Computed values

PBEsol run on Ag₂S₂SeSn in Cmc2₁ finished: mean atomic volume = 24.7 Å^3/atom
LDA run on Ba₂GeO₄ in I4/mmm, +2% [001] uniaxial strain finished: mean atomic volume = 14.3 Å^3/atom
PBEsol run on AlGaMgSe₂Te₂ in P1 finished: mean atomic volume = 28.2 Å^3/atom
PET-OMAD-S (machine-learned potential) run on Be3ZnSeTe3 in Pm, +2% biaxial strain in the (100) plane finished: mean atomic volume = 22.9 Å^3/atom
r²SCAN run on Al₄As₃Sb in Pmm2, +0.5% (001) biaxial strain finished: mean atomic volume = 24.5 Å^3/atom
PET-MAD-S 1.6 (machine-learned potential) run on stannite Cu2CdSiTe4 in I-42m, -3% uniaxial strain along [100] finished: mean atomic volume = 27.9 Å^3/atom
LDA run on BrCl₂In in C2/m finished: mean atomic volume = 26.5 Å^3/atom
HISS run on CrGe in P2₁3, +1.5% (001) biaxial strain (remark: doubtful) finished: mean atomic volume = 17.0 Å^3/atom
HSE06+D3 run on Cl₆HfLi₂ in R3̄ finished: mean atomic volume = 23.0 Å^3/atom
r²SCAN+SOC run on TiHfCN in I-4m2 finished: mean atomic volume = 11.0 Å^3/atom
PBEsol run on AlInLi₂Se₄ in I4̄ finished: mean atomic volume = 24.3 Å^3/atom
r²SCAN+rVV10+SOC run on F₂PtTe in P2₁/m finished: mean atomic volume = 17.2 Å^3/atom
r²SCAN run on CuTa₅ in Cmmm finished: mean atomic volume = 17.0 Å^3/atom
LDA run on CoGeMn₂ in F4̄3m finished: mean atomic volume = 11.0 Å^3/atom
LDA run on InSeS2 in P1 finished: mean atomic volume = 24.2 Å^3/atom
r²SCAN run on Ag5Al in P4/mmm, -1.5% uniaxial strain along [100] finished: mean atomic volume = 16.8 Å^3/atom
PET-OMat-S (machine-learned potential) run on AlIn₃P₄ in I4̄2m finished: mean atomic volume = 24.8 Å^3/atom
GAM run on SrCu2Se2 in P-3m1 finished: mean atomic volume = 23.4 Å^3/atom
PET-OMat-S (machine-learned potential) run on CaLiMg in I4mm finished: mean atomic volume = 27.5 Å^3/atom
GFN1-xTB (tight binding) run on Al₄AsP₃ in I4̄2m, -1.2% [001] uniaxial strain finished: mean atomic volume = 21.4 Å^3/atom
r²SCAN+D3(BJ) run on AsIn₅NP₃ in Imm2 finished: mean atomic volume = 23.5 Å^3/atom
HSE06 run on CaRhGa in P4/nmm finished: mean atomic volume = 21.4 Å^3/atom
PBEsol run on Ga5AlAs6 in P3m1 finished: mean atomic volume = 22.7 Å^3/atom
BEEF-vdW run on rutile O₂V in P4₂/mnm, +1% [110] uniaxial strain finished: mean atomic volume = 10.1 Å^3/atom [expt.: unstrained O2V (P42/mnm): volume 9.77 Å³/atom (diffraction)]
LDA run on Ge₄Pb₃Sn in P3m1 finished: mean atomic volume = 29.5 Å^3/atom
PET-OMAD-S (machine-learned potential) run on HfPbGe2O8 in C2/m finished: mean atomic volume = 11.3 Å^3/atom
EAM (force field) run on Al₂Co₃Mo₃ in R32, under 8 GPa finished: mean atomic volume = 14.0 Å^3/atom
PET-MAD-S 1.6 (machine-learned potential) run on Cd₃HgTe₄ in R3m finished: mean atomic volume = 35.3 Å^3/atom
PET-OMat-S (machine-learned potential) run on Co₂CsP₂ in I4/mmm, -0.8% [001] uniaxial strain finished: mean atomic volume = 20.1 Å^3/atom
r²SCAN run on FeIr₂Ni in I4̄m2 finished: mean atomic volume = 12.9 Å^3/atom
SCAN run on Ti2CB in P-3m1 finished: mean atomic volume = 10.8 Å^3/atom
PET-OMat-S (machine-learned potential) run on HfIr₆Sc₄Ti in C2/m, -1% (100) biaxial strain finished: mean atomic volume = 16.6 Å^3/atom